First-principles data

Crystal; Symmetry; Case; Method; Remark; Ionisation energy [eV]; expt.
SnPbSSe; -; freestanding sheet; LDA; doubtful; 4.80; -
InGa₂Sb₃; #119; (100)-oriented surface, d_slab = 8.7 Å; PBEsol+D3; -; 4.39; -
anti-CdCl2-type Cs₂O; -; (112̄0)-oriented surface, d_slab = 8.2 Å; r2SCAN; -; 2.00; -
GeSi₂N₄; #11; (010)-oriented surface, d_slab = 7.4 Å; PBEsol; -; 5.89; -
GaBP₂; #156; (112̄0)-oriented surface, d_slab = 3.5 Å; PBEsol; -; 5.59; -
ZrSe₂; #29; (100)-oriented surface, d_slab = 6.7 Å; HSE06@PBE; -; 4.50; ZrSe2 (P-3m1): ionisation energy = 6.12 eV (single crystal, (001) face, photoemission)
zinc blende SiC; -; (110)-oriented surface, 7.7 Å slab, dangling bonds saturated with H; HSE06@PBE; -; 5.72; -
Bi4TeS5; -; sheet; PBEsol; -; 6.39; -
tetradymite-type Sb₂SeTe₂; #166; freestanding sheet, layer count 2; HSE06; -; 4.92; -
Nb₄SiTe₄; #55; freestanding sheet, 1 monolayer; PBE+D3(BJ); -; 4.78; -
InGaZnO₄; #160; (112̄0)-oriented surface, d_slab = 8.2 Å; PBEsol; -; 6.04; -
InAlN₂; #156; (112̄0)-oriented surface, d_slab = 6.6 Å; PBEsol; -; 5.48; -
CdI2-type HfS₂; -; freestanding sheet, layer count 3; rev-vdW-DF2; -; 6.55; -
GeSb₂Te₄; #160; freestanding sheet, 1 monolayer; r²SCAN+rVV10; doubtful; 4.71; -
InGaNAs; -; slab cut parallel to the (112̄0) plane, thickness t ≈ 7 Å (ordered-cell indices), Sb substitution at the outermost As sites; r2SCAN; -; 4.65; -
BiTeI; P3m1; sheet, 2 layers; HSE06@PBE; doubtful; 6.15; -
orthorhombic SrCuO₂; -; (001)-oriented surface, d_slab = 4.0 Å; LDA; -; 4.35; -
rock-salt NaCl; Fm-3m; (001) surface, 14.0 Å film; PBEsol; -; 6.70; NaCl (Fm-3m): ionisation energy = 8.54 eV (photoelectric threshold)
CsCl-type RbBr; #221; (110)-oriented surface, d_slab = 11.5 Å; PBEsol; -; 5.27; -
Sc₂O₃; #167; (0001)-oriented surface, d_slab = 7.1 Å; revPBE; -; 8.20; -
SiO2; Pna21; (010) surface, 14.3 Å film; PW91; -; 8.11; SiO2 (amorphous): ionisation energy = 9.4 eV
Pb₅Ge₃Se₈; -; freestanding sheet; PBE; doubtful; 4.22; -
GeSi3; P3m1; (11-20) surface, 15.6 Å film, hydrogen-capped; r2SCAN; -; 4.54; -
Cs₃BrI₂; #123; (110)-oriented surface, d_slab = 6.3 Å; LDA; -; 5.32; -
Sc₃GaN₄; #139; (100)-oriented surface, d_slab = 11.2 Å; r2SCAN; -; 3.96; -
CdZnTe2; P3m1; (11-20) surface, 9.0 Å film; PBE; -; 5.41; -
CsCNO; #62; (001)-oriented surface, d_slab = 11.2 Å; PBE; -; 5.66; -
MgCd₃Se₂Te₂; #156; (112̄0)-oriented surface, d_slab = 4.5 Å; PBE; -; 5.79; -
Li₂VAlO₄; #59; (100)-oriented surface, d_slab = 8.1 Å; PBEsol; -; 2.54; -
Mo₂S₃Se; #8; freestanding sheet, layer count 2; vdW-DF; doubtful; 5.11; -
rhombohedral GeSe; -; freestanding sheet, 1 monolayer; LDA; doubtful; 6.23; GeSe (orthorhombic layered, Pnma): ionisation energy = 5.48 eV (XPS)
GeS; -; freestanding sheet; PBEsol; doubtful: it relaxed to a cell whose proportions differ from the given one's by over 8%; 4.59; -